First-principles data

| Compound | Symmetry | System | Method | Result | experiment |
|---|---|---|---|---|---|
| hexagonal tin(II) sulfide (SnS) | No. 187 | - | MACE-MPA-0 (machine-learned potential) | shear modulus (Hill average) 14.64 GPa; Young's modulus (Hill average) 39.88 GPa; elastic constant C11 52.15 GPa; elastic constant C12 39.91 GPa; elastic constant C13 33.51 GPa; elastic constant C33 146.9 GPa | SnS (Pnma): shear modulus = 23.1 GPa (at room temperature, from the speeds of sound, on a sintered polycrystal), Young's modulus = 39.6 GPa (ultrasonic pulse echo) |
| MgSiAs2O8 | Amm2 | - | MACE-MPA-0+D3(BJ) (machine-learned potential) | shear modulus (Hill average) 38.36 GPa; Young's modulus (Hill average) 97.38 GPa; Poisson's ratio (Hill average) 0.269; longitudinal speed of sound in a polycrystal 5.533 km/s; transverse speed of sound in a polycrystal 3.109 km/s; elastic Debye temperature 456.1 K | - |
| Hf5CP4 | R-3m | - | MACE-MPA-0 (machine-learned potential) | shear modulus (Hill average) 82.05 GPa; Young's modulus (Hill average) 205.8 GPa; elastic constant C11 260.1 GPa; elastic constant C12 77.10 GPa; elastic constant C13 99.70 GPa; elastic constant C33 190.4 GPa | - |
| monoclinic Mg3CdHg4O8 | No. 6 | - | MACE-MPA-0 (machine-learned potential) | shear modulus (Hill average) 20.18 GPa; Young's modulus (Hill average) 54.88 GPa | - |
| orthorhombic ZnSnPAs | No. 24 | - | MACE-MPA-0 (machine-learned potential) | shear modulus (Hill average) 28.73 GPa; Young's modulus (Hill average) 75.30 GPa | - |
| ScInCS | P3m1 | - | PBE+D3(BJ) | shear modulus (Hill average) 21.12 GPa; Young's modulus (Hill average) 56.92 GPa; elastic constant C11 115.1 GPa; elastic constant C12 50.71 GPa; elastic constant C13 36.23 GPa | - |
| gallium(III) nitride (GaN) | - | cell parameters taken from AlN | DFT-PBE | shear modulus (Hill average) 104.8 GPa; Young's modulus (Hill average) 277.1 GPa; elastic constant C11 410.4 GPa; elastic constant C12 202.3 GPa; elastic constant C13 167.1 GPa | unstrained GaN (P63mc): shear modulus = 123 GPa (isotropic average of measured elastic constants), Young's modulus = 308 GPa (single crystal), C11 = 390 GPa (single crystal, 300 K), C12 = 145 GPa (298 K); unstrained GaN (wurtzite, P63mc): C13 = 106 GPa (single crystal, bulk) |
| orthorhombic Ga2AlAs3 | No. 44 | - | DFT-PBEsol | shear modulus (Hill average) 41.73 GPa; Young's modulus (Hill average) 104.6 GPa | - |
| cubic CaFeH3 | No. 221 | - | SevenNet-l3i5 (machine-learned potential) | shear modulus (Hill average) 36.14 GPa; Young's modulus (Hill average) 97.95 GPa; elastic constant C11 163.7 GPa; elastic constant C12 87.14 GPa; elastic constant C44 34.78 GPa | - |
| monoclinic Pb2LaTaO6 | No. 12 | - | SevenNet-l3i5+D3(BJ) (machine-learned potential) | shear modulus (Hill average) 36.04 GPa; Young's modulus (Hill average) 97.32 GPa; Poisson's ratio (Hill average) 0.350; longitudinal speed of sound in a polycrystal 4.189 km/s; transverse speed of sound in a polycrystal 2.013 km/s; elastic Debye temperature 270.2 K | - |
| orthorhombic Ga3P2As | No. 44 | cell parameters taken from In3P2As | PET-OMat-S+D3(BJ) (machine-learned potential) | shear modulus (Hill average) 34.15 GPa; Young's modulus (Hill average) 64.88 GPa; Poisson's ratio (Hill average) -0.050; longitudinal speed of sound in a polycrystal 4.250 km/s; transverse speed of sound in a polycrystal 3.075 km/s; elastic Debye temperature 331.7 K | - |
| Ba2BiTaS6 | Fm-3m | at 4 GPa | DFT-PBEsol | shear modulus (Hill average) 25.10 GPa; Young's modulus (Hill average) 68.64 GPa; elastic constant C11 177.5 GPa; elastic constant C12 40.41 GPa; elastic constant C44 10.81 GPa | - |